rock-salt LiI | revPBE (remark: of the electrons alone, at long wavelengths) | refractive index: 1.98 | birefringence: 0.000; vs lab value: refractive index = 1.96 (at 470 nm, Eu-activated)
monoclinic ZnNa2Ge2S6 (Cc), on the r2SCAN structure | mTASK | theoretical band gap: 3.71 eV; vs lab value: band gap = 3.25 eV
wurtzite BeO (P63mc) | vdW-DF-cx | longitudinal speed of sound: 11.8 km/s | transverse speed of sound: 7.17 km/s | Debye temperature: 1233 K; vs lab value: longitudinal speed of sound = 12.157 km/s (wurtzite, 298 K, Hill average from single-crystal constants, ultrasonic pulse), transverse speed of sound = 7.11 km/s (isotropic average), Debye temperature = 1173 K
EuGe2-type SrGe2 | revPBE | formation energy: -0.47 eV/atom
B2 ScRh (Pm-3m) | PBE | volume: 16.8 Å³/atom; vs lab value: volume = 16.45 Å³/atom (diffraction)
Al2MnO4 spinel (Fd-3m) | r2SCAN0 | volume: 9.7 Å³/atom
rock-salt NaBr | revTPSS | formation energy: -1.66 eV/atom; vs lab value: formation enthalpy = -361.95 kJ/mol (298 K)
C15 ZrFe2 (Fd-3m) | LDA | spin moment of Zr: 0.11 μB | spin moment of Fe: 1.21 μB; vs lab value: ordered moment = 0.32 μB (for Zr, opposite to the moments of iron, at 4.2 K, by polarised neutron diffraction, on a single crystal), ordered moment = 1.56 μB (MgCu2 type, for Fe)
monoclinic CuBa2TeO6 (C2/m) | revPBE (remark: it relaxed far from the starting structure) | volume: 15.8 Å³/atom; vs lab value: CuBa2TeO6 (I4/m): volume = 13.50 Å³/atom (diffraction)
chalcopyrite SnZnP2 | AM05 | lattice constant a: 5.629 Å | lattice constant c: 11.293 Å; vs lab value: a = 5.65, c = 11.3 Å (chalcopyrite, 298 K)
orthorhombic HgCs2Se2 (Pbam) | r²SCAN | formation energy: -1.05 eV/atom
hexagonal Co3YB2 (P6/mmm) | vdW-DF2 | formation energy: -0.40 eV/atom